First-principles data

* TaSnPtS<sub>6</sub> (P1), vanadium atom occupying a tantalum lattice site, substitution level 1/4: DFT (r2SCAN) electron spin polarization in an energy window around E<sub>F</sub> -1.91 %, total magnetic moment per cell 2.079 μ_B, highest spin moment of any atom 2.092 μ_B
* Ba<sub>3</sub>YHf<sub>2</sub>O<sub>9</sub> (P-3m1): AM05 (remark: doubtful: it includes the strain energy of another functional's geometry) heat of formation -3.13 eV/atom
* Sr<sub>2</sub>HgAsSb (Cmc2<sub>1</sub>): DFT-PBEsol G<sub>VRH</sub> 21.79 GPa, VRH Young's modulus 55.35 GPa, Poisson's ratio (Hill) 0.270, speed of sound (longitudinal, polycrystalline) 3.308 km/s, transverse elastic wave velocity in the polycrystal 1.857 km/s, θ<sub>D</sub>^el 197.8 K
* MoNi<sub>2</sub>, thin film exposing the (001) face, approximately 8 Å in thickness, {0001}-oriented in the parent hexagonal frame, copper in place of the outermost nickel: DFT-PBEsol work function 4.87 eV
* Ir2CoAl4 (R-3m), (0001) surface, 19.9 Å film: optB86b-vdW (remark: doubtful: it includes the strain energy of another functional's geometry) surface energy γ 1.73 J/m²
* PoHgSe<sub>2</sub> (C2/m), two-dimensional crystal, 3-layer stack: revTPSS m<sub>e</sub>* 0.32 m_0
* Zr5Pt3 (P63/mcm): MS-PBEl density of states within about 0.4 eV of the Fermi energy 0.991 states/eV per atom
* LiNbO3-type ZnTiO3 (R3c), V substituting for Ti, 1 in 8: DFT-PBEsol energy of substitution 2.56 eV
* Zr3Se4Te2 (C2/m), sheet, 1 layer: HSE06+D3(BJ) calculated band gap 0.49 eV
* Ca<sub>2</sub>BN<sub>2</sub>F (Pnma), point defect Ni<sub>B</sub>, substitution level 1/8: hybrid DFT (HSE06) unit-cell parameter a 9.196 Å, unit cell dimension b 3.659 Å, c-axis lattice parameter 10.12 Å, mean dopant-site bond length (CN = 2) 1.659 Å, relative change in volume per atom 1.667 %
* PdHg (P2<sub>1</sub>3), (001) face, 13.0 Å slab: DFT-PBEsol surface energy γ 0.83 J/m²
* Sc<sub>2</sub>InS (R-3m): MACE-MPA-0 (machine-learned potential) average volume per atom 21.1 A^3/atom
* NiAs-type magnesium telluride (P6<sub>3</sub>/mmc): SCAN+rVV10 calculated largest eigenvalue gap in the neighborhood of the Fermi level 1.272 eV, calculated HOMO-LUMO gap 1.272 eV [experiment: MgTe (F-43m): band gap 3.5 eV (quoted in the Experimental column of Table 1)]
* Ag<sub>2</sub>SiTe<sub>3</sub> (Cc), (010) face, 19.9 Å slab: r2SCAN+D3(BJ)-ATM electron affinity χ 4.38 eV
* stannite Cu<sub>2</sub>ZnSiTe<sub>4</sub> (I-42m), point defect B<sub>Si</sub>, substitution level 1/4: r2SCAN+SOC (remark: doubtful: it includes the strain energy of another functional's geometry) energy of substitution 1.02 eV
* Zn5S2SeTe2 (I-4m2), (100) surface, 6.1 Å film: r2SCAN+rVV10 ionization potential (IP) 5.26 eV
* LiZrNiIn (F-43m), neutral In vacancy, 32-atom cell: r2SCAN+rVV10 calculated largest eigenvalue gap in the neighborhood of the Fermi level 0.237 eV, calculated HOMO-LUMO gap 0.000 eV
* ZrTaSi (I4/mmm), (001) surface, 14.6 Å film: DFT (LDA) (remark: doubtful) density of states within about 0.2 eV of the Fermi energy 0.617 states/eV per atom
* ZrSnSe<sub>4</sub> (P2/m), two-dimensional crystal, 2-layer stack: r2SCAN+rVV10 (remark: doubtful) work function 6.19 eV
* TaCo<sub>2</sub>Al (Fm-3m), (110) face, 4.2 Å slab: PBEsol+SOC density of states within about 0.2 eV of the Fermi energy 1.131 states/eV per atom, highest spin moment of any atom 0.000 μ_B
* WTi5C4Si2 (P3m1), Bi substituting for Si (next to 6 Ti), 1 in 8: r2SCAN+SOC (remark: doubtful: it includes the strain energy of another functional's geometry) energy of substitution 1.45 eV
* AsP<sub>3</sub> (Cm), two-dimensional crystal, 4-layer stack: MVS (remark: doubtful) ionization potential (IP) 5.72 eV
* ordered Hf<sub>1.5</sub>Zr<sub>0.5</sub>CN (P4mm), point defect P<sub>C</sub> (next to 5 Hf and 1 Zr), substitution level 1/8: r2SCAN+rVV10 (remark: doubtful: it includes the strain energy of another functional's geometry) energy of substitution 1.72 eV
* Ag5Sn (Cmmm), (100) surface, 4.2 Å film: hybrid DFT (HSE06) work function 4.07 eV
* rutile-type iridium oxide, point defect Ru<sub>Ir</sub>, substitution level 1/8: hybrid DFT (HSE06) energy of substitution -0.77 eV
* TiNb4 (I4/m): hybrid DFT (HSE06) density of states within about 0.4 eV of the Fermi energy 1.152 states/eV per atom
* YZr<sub>4</sub>O<sub>9</sub> (P1), point defect S<sub>O</sub> (site 4 of 9), 5.56% S doping: DFT-PBEsol (remark: doubtful: the average over energy may be far from the value at the Fermi level itself, and can even change the other way) density of states within about 0.4 eV of the Fermi energy 0.286 states/eV per atom
* Mg5Pd4Ni (P4/mmm): MACE-MPA-0 (machine-learned potential) (remark: doubtful: it relaxed to a cell whose proportions differ from the given one's by over 8%) G<sub>VRH</sub> 35.28 GPa, VRH Young's modulus 93.27 GPa, elastic stiffness constant C<sub>11</sub> 110.3 GPa, elastic stiffness constant C<sub>12</sub> 75.80 GPa, elastic stiffness constant C<sub>13</sub> 76.04 GPa, elastic stiffness constant C<sub>33</sub> 108.7 GPa
* TiSi2-type titanium digermanide, (010) face, 10.7 Å slab: optB88-vdW surface energy γ 1.27 J/m²
* WRh<sub>5</sub> (P-62m), point defect V<sub>Rh</sub><sup>0</sup> (next to 9 Rh and 3 W), cell size N<sub>atoms</sub> = 36: hybrid DFT (HSE06) density of states within about 0.4 eV of the Fermi energy 0.718 states/eV per atom
* Au2Ag3Zn6 (C2/m), (100) surface, 6.2 Å film: DFT-PBEsol (remark: doubtful) density of states within about 0.2 eV of the Fermi energy 0.268 states/eV per atom
* Sn2HgBi2 (P-1), (001) surface, 17.2 Å film: DFT-PBEsol work function 4.10 eV